DFT results

HSE06 gives RbKLi2Se2 (space group P4mm) (+3% biaxial strain in the (110) plane) a calculated direct band gap of 3.138 eV. PBEsol0 gives Ag1 As2 Ga3 Se2 (space group P-4m2, no. 115) a calculated direct band gap of 1.607 eV. B3PW91 gives hexagonal WSi<sub>2</sub> (space group P6<sub>2</sub>22, no. 180) (+2% biaxial strain parallel to (10-10), zero out-of-plane strain) a calculated direct band gap of 1.454 eV. HSE06 gives Cs1 Ir1 Te2 (space group P6<sub>3</sub>/mmc, no. 194) a calculated direct band gap of 1.626 eV, a harmonic average of the effective mass of holes over crystal directions of 0.974 m0, a Hill shear modulus of 27.22 GPa, an E<sub>Hill</sub> of 68.85 GPa, an elastic stiffness constant C<sub>11</sub> of 111.1 GPa and an elastic stiffness constant C<sub>12</sub> of 40.53 GPa. As measured, MgTiO3 (R-3) has a band gap of 3.7 eV (298 K). HSE06 predicts that geikielite (MgTiO<sub>3</sub>) (space group R-3, no. 148) has a calculated direct band gap of 5.267 eV. LDA gives Al1 In2 N5 Sc2 (space group R-3m, no. 166) (under 4.5 GPa) a calculated direct band gap of 1.806 eV. HSE06 predicts that Y2CN2O2 (space group P63/mmc) (+1.5% uniaxial strain along [0001]) has a calculated direct band gap of 5.172 eV. In experiments on AgAlSe2 (I-42d) at ambient pressure, the band gap is 2.7 eV (powder, diffuse reflectance). PBEsol gives chalcopyrite AgAlSe2 (space group I-42d) (at 1.5 GPa) a calculated direct band gap of 1.147 eV. Experimentally, SnO2 (Pbcn) has a band gap of 3.74 eV (film, optical transmission). LDA predicts that α-PbO2-type SnO<sub>2</sub> (space group Pbcn, no. 60) (+2.4% biaxial strain parallel to (001), zero out-of-plane strain) has a calculated direct band gap of 0.953 eV. HSE06 gives Hf1 O4 Si1 (space group I4<sub>1</sub>/amd, no. 141) (under uniaxial strain of +1.5% in the [001] direction, other dimensions fixed) a calculated direct band gap of 7.564 eV, a strain energy per atom of 3.705 meV/atom and a uniaxial stress (+ tensile, − compressive) of 7.200 GPa. HISS predicts that K2 Li2 Se1 Te1 (space group P4mm, no. 99) (uniaxial strain ε = +1.2% along [110]) has a calculated direct band gap of 3.599 eV, a strain energy per atom of 0.489 meV/atom and a uniaxial stress (+ tensile, − compressive) of 0.477 GPa. HSE06 predicts that Ge1 O4 Pb3 (space group I4mm, no. 107) has a calculated direct band gap of 2.727 eV. PBEsol predicts that As2 Ga3 P1 (space group I-4m2, no. 119) (-1.2% isotropic strain within the (001) plane) has a calculated direct band gap of 0.898 eV. PBE0-1/3 predicts that Ca1 Ge4 O9 (space group C2, no. 5) (-0.5% isotropic strain within the (010) plane) has a calculated direct band gap of 6.814 eV. HSE06+D3(BJ) predicts that Sn3SeS5 (space group R3) has a calculated direct band gap of 2.218 eV and a harmonic average of the effective mass of holes over crystal directions of 0.736 m0. HSE06 predicts that Cd3 Mg1 Se1 Te3 (space group Pmm2, no. 25) (uniaxial strain ε = +2% along [010]) has a calculated direct band gap of 1.730 eV. In experiments on unstrained YTaO4 (C2/c), the band gap is 5.0 eV (transmittance). HSE06 gives M'-type YTaO<sub>4</sub> (+1.5% [010]/[100] shear strain) a calculated direct band gap of 6.144 eV, a strain energy per atom of 0.637 meV/atom and a shearing stress (τ) of 1.108 GPa. r²SCAN+rVV10 gives K2 Pd1 S2 (space group Cmc2<sub>1</sub>, no. 36) a calculated direct band gap of 1.761 eV. HSEsol+SOC predicts that PbLa2SnO6 (space group R3) has a calculated direct band gap of 3.744 eV and a harmonic average of the effective mass of holes over crystal directions of 1.792 m0. LDA predicts that ZnYScSSe3 (space group P1, triclinic) (on the lattice of ZnScInSSe3) has a calculated direct band gap of 2.045 eV. In experiments on Mg2 Si1 (Fm-3m) at ambient pressure, the smallest direct gap is 2.17 eV (roughly, at 77 K, by reflectivity). LDA gives Mg2 Si1 (space group Fm-3m, no. 225) (under 6 GPa) (remark: doubtful: the gap is so narrow that the bands may be crossed or inverted) a calculated direct band gap of 2.120 eV. r2SCAN predicts that Hf2NbV5S12 (space group P1) (+2.4% biaxial strain in the (001) plane) has a calculated direct band gap of 0.768 eV. GW (G0W0@PBE) gives F6 Hg1 Mg1 Na2 (space group R3, no. 146) a calculated direct band gap of 6.108 eV. SG4 predicts that Ba1 Ca3 Se4 (space group P4/mmm, no. 123) (under 2 GPa) has a calculated direct band gap of 1.634 eV.